DFT results

compound; space group; case; functional; result; lab value
ScHS; P-6m2; -; r2SCAN+D4; theoretical E_g 1.22 eV; -
Li4ZnWN4; Pmmn; temperature: 300; Boltzmann equation in PBEsol; "isotropic average of κ_ph at T = 300 K from the Peierls-Boltzmann equation at the PBEsol level 9.48 W/m-K; smallest principal value of the PBEsol BTE lattice thermal conductivity tensor at 300 K 6.90 W/m-K; ratio of highest to lowest directional lattice thermal conductivity at 300 K from the Boltzmann transport equation with PBEsol 1.62; average phonon linewidth-to-frequency ratio at 300 K from the Boltzmann transport equation with PBEsol 1.8 %; coherence fraction κ_C/κ_L at 300 K (PBEsol, BTE) 4 %"; -
CsSeCN; P4/nmm; -; r2SCAN+rVV10; "frequency of the softest optical mode at the Brillouin-zone center 35 cm⁻¹; maximum phonon frequency ω_max at Γ (with NAC) 2109 cm⁻¹"; -
CaI2; Pbca; temperature: 300; Boltzmann equation in PET-MAD, on a structure that the potential relaxed and DFT didn't; "relative coherence contribution to the lattice thermal conductivity at 300 K (BTE, machine-learned potential) 26 %; Γ_4ph/Γ_total of heat-carrying modes (300 K, BTE, ML potential) 20 %; thermal-conductivity-weighted median phonon mean free path at 300 K from the BTE with a machine-learning interatomic potential 9.4 nm"; -
BaCoRuAs2; I-4m2; -; DFT-r2SCAN; formation energy from the elements -0.71 eV/atom; -
La2Ir2GeAs; Imm2; -; DFT-r2SCAN; "ρ_calc 10.01 g cm⁻³; atomisation energy per atom 5.86 eV/atom; density of states at the Fermi energy 0.684 per eV per atom"; -
BiCd4O(BO3)3; Cm; -; HSE06 with spin-orbit coupling; "difference between the minimum direct gap and the fundamental gap (HSE06+SOC) 0.52 eV; valence-band-edge valley splitting calculated with HSE06 15 meV"; -
K2Ca(TeO3)2; R-3m; -; DFT-HSE06; theoretical min. direct gap 4.93 eV; -
KNa2Bi; Fm-3m; -; r2SCAN+rVV10; "ρ_calc 4.10 g cm⁻³; E_hull (compound itself excluded from the hull) -19 meV/atom; atomisation energy per atom 1.96 eV/atom"; -
K3Ga4Al5; I-4m2; -; DFT-r2SCAN; magnetic moment per atom 0.00 μB per atom; -
Sr2MgTeO6; I4/m; -; a calculation of effective masses (r2SCAN on HSE06's structure, without spin-orbit coupling); "mean hole effective mass m_h* 1.93 m₀; electron DOS mass 0.44 m₀; smallest principal value of the conduction-band effective mass tensor 0.42 m₀; heaviest principal electron mass 0.47 m₀; CB to CB+1 separation ΔE at the CBM k-point 2.52 eV; density of states effective mass of holes m_dh 7.32 m₀"; -
CaCu; P63/mmc; no spin; DFT-r2SCAN; formation energy from the elements -0.10 eV/atom; -
CaAg2; Fd-3m; -; DFT-r2SCAN; cell volume per atom 22.1 Å3/atom; CaAg2 (Imma): volume = 23.05 Å³/atom (diffraction)
Li7Pt4Bi4; P-43m; -; r2SCAN+rVV10; cell volume per atom 17.7 Å3/atom; -
dolomite-type MgCd(CO3)2; -; -; DFT-r2SCAN; "maximum phonon frequency ω_max at the Gamma point (no NAC) 1434 cm⁻¹; Raman shift of the strongest line from 120 to 400 cm⁻¹ 301 cm⁻¹; Raman scattering efficiency of the strongest peak in the 120–400 cm⁻¹ range 32.4 10⁻⁹ per cm and steradian; total Raman dS/dΩ (non-LO modes, 120–400 cm⁻¹) 67.6 10⁻⁹ per cm and steradian; Raman area ratio A_peak/A_total (strongest peak within 120–400 cm⁻¹ over full spectrum) 27 %"; -
Ba2La2N3Br; R-3m; -; DFT-r2SCAN; electronic dielectric constant 7.09; -
Ge2As2SeCl4; Imm2; -; r2SCAN+D4; ρ_calc 3.30 g cm⁻³; -
BCN; Amm2; gap: HSE06, wavelength: 589, thickness: 500; r2SCAN with independent particles and HSE06's gap, at 589 nm; birefringence Δn at 589 nm 1.128; -
PbMgGe2O6; C2/c; -; DFT-HSE06; theoretical E_g 4.54 eV; -
NaZrCl4; P-1; -; HSE06+D3; cell volume per atom 24.0 Å3/atom; -
BaPt3Al2; P6/mmm; -; DFT-r2SCAN; theoretical E_g 0.00 eV; -
Nb4B7; P-6m2; -; DFT-r2SCAN; "flat-surface solar absorptance 44 %; −ε_1/ε_2 at 633 nm 0.00; reflectance R at λ = 633 nm 54 %"; -
Sc3Be8P8; P-3m1; -; DFT-PBEsol; "smallest principal value of the phonon-limited resistivity tensor at 300 K 21.31 μΩ cm; ratio of the largest to the smallest principal resistivity 7.49; electron-phonon resistivity at 77 K in the Ziman approximation 2.09 μΩ cm; phonon-limited (1/ρ)(dρ/dT) at T = 300 K 0.447 % per K; τ_Drude(300 K) 22.1 fs; unscreened plasma energy ħω_p calculated with the PBEsol functional 2.72 eV"; -
Li4ZnO3; I-4m2; -; a fit to the RPA's screening (on r2SCAN's bands); inverse screening radius 1.37 Å⁻¹; -
KGeI3; Cc; -; r2SCAN+rVV10; formation energy from the elements -0.85 eV/atom; -
BeSi2As2; I-4m2; -; DFT-r2SCAN; E_hull (compound itself excluded from the hull) 13 meV/atom; -
ZnSc2S4 thiospinel; -; -; DFT-HSE06; theoretical E_g 1.59 eV; band gap = 2.07 eV (powder, diffuse reflectance)
Nb3N4; I-4m2; -; DFT-r2SCAN; cell volume per atom 10.9 Å3/atom; -
CdReCO6; P-1; -; DFT-r2SCAN; static dielectric constant κ 5.8; -
Mn2Rh4SnGe; R-3m; -; DFT-r2SCAN; "ρ_calc 10.19 g cm⁻³; E_hull (compound itself excluded from the hull) 8 meV/atom; atomisation energy per atom 5.00 eV/atom; density of states at the Fermi energy 0.30 per eV per atom"; -
InGeP; Imm2; -; DFT-r2SCAN; "ρ_calc 4.84 g cm⁻³; E_hull (compound itself excluded from the hull) 120 meV/atom; atomisation energy per atom 3.35 eV/atom; density of states at the Fermi energy 0.16 per eV per atom"; -
K4PdH4Te; I4/mmm; -; DFT-r2SCAN; theoretical E_g 1.74 eV; -